Within DFT (r2SCAN), NSr [C2/m] is found to have a V/N of 21 Å^3/atom.
Mg₂Sn₂Zn [Ibam] was studied in DFT (r2SCAN), where its V/N equals 23 Å^3/atom.
Within DFT (r2SCAN), LaMoPO [P4/nmm] is found to have a V/N of 18 Å^3/atom.
Within r²SCAN+U, BrCuErO₆Te₂ [P2₁/c] is found to have a V/N of 17 Å^3/atom. Experimentally, it has a volume of 16.88 Å³/atom (293 K, diffraction).
Within r²SCAN+U, CaCoFe₇O₂₄Sr₇ [R3m] is found to have a V/N of 11 Å^3/atom.
BaIn₃Pd [I4mm] was studied in DFT (r2SCAN), where its V/N equals 27 Å^3/atom.
Within DFT (r2SCAN), Mn₃Rh₁₃ [Amm2] is found to have a V/N of 14 Å^3/atom.
Within r²SCAN+rVV10, C₁₂H₁₀O₂ [P1̄] is found to have a V/N of 9 Å^3/atom. In experiments on it, the volume is 9.57 Å³/atom (100 K, diffraction).
Within DFT (r2SCAN), Cs2TlLuF6 [Fm-3m] is found to have a V/N of 22 Å^3/atom.
CeCsO₇Ta₂ [P4/mmm] was studied in r²SCAN+U, where its V/N equals 16 Å^3/atom.
Tb7PtI12 [R-3] was studied in r²SCAN+rVV10, where its V/N equals 36 Å^3/atom.
Within DFT (r2SCAN), Al₃Cu₂MnTi₃ [P6̄2m] is found to have a V/N of 15 Å^3/atom.
Within r²SCAN+rVV10, CaLa₂Te₄ [Cmcm] is found to have a V/N of 37 Å^3/atom.
Ca₂GaMgN [P4/mmm] was studied in DFT (r2SCAN), where its V/N equals 20 Å^3/atom.
Within DFT (r2SCAN), Co2ZnGe [P4/mmm] is found to have a V/N of 12 Å^3/atom.
Within DFT (r2SCAN), Au₃NbPd₁₂ [P4/mmm] is found to have a V/N of 15 Å^3/atom.
Within DFT (r2SCAN), Al₃ScTh₂ [P6₃/mmc] is found to have a V/N of 23 Å^3/atom.
Th2Ni17-type Fe₁₇Y₂ was studied in DFT (r2SCAN), where its V/N equals 14 Å^3/atom.
Ag₁₆Ca₆N [Im3̄m] was studied in DFT (r2SCAN), where its V/N equals 20 Å^3/atom. In the lab, it shows a volume of 20.36 Å³/atom (diffraction).
CoN₂Sr₂ [C2/m] was studied in DFT (r2SCAN), where its V/N equals 18 Å^3/atom.
Hf2Ni9Ge [P4/mmm] was studied in DFT (r2SCAN), where its V/N equals 12 Å^3/atom.
Within DFT (r2SCAN), HgCrPuO6 [P21/c] is found to have a V/N of 14 Å^3/atom.
C14H21NO4 [P-1] was studied in r²SCAN+rVV10, where its V/N equals 8 Å^3/atom.
Within DFT (r2SCAN), SrLaInO4 [Pca21] is found to have a V/N of 16 Å^3/atom.
Within DFT (r2SCAN), CuInNi₄ [F4̄3m] is found to have a V/N of 12 Å^3/atom.
La2CuSb4 [P-4m2] was studied in r²SCAN+rVV10, where its V/N equals 28 Å^3/atom.
Within DFT (r2SCAN), CdNbO3F [P21/m] is found to have a V/N of 14 Å^3/atom.
Within r²SCAN+U, Cu₂O₃Zn [Pmmn] is found to have a V/N of 10 Å^3/atom.
AlCaIn₅ [P4/mmm] was studied in DFT (r2SCAN), where its V/N equals 26 Å^3/atom.
Within DFT (r2SCAN), Al₃Mg₄ [P6₃/m] is found to have a V/N of 19 Å^3/atom.
Within r²SCAN+rVV10, Br₈CdK₃Rb₃ [R3̄m] is found to have a V/N of 39 Å^3/atom.
Within DFT (r2SCAN), Ga₃Ni₄Sc₂ [Cmce] is found to have a V/N of 14 Å^3/atom.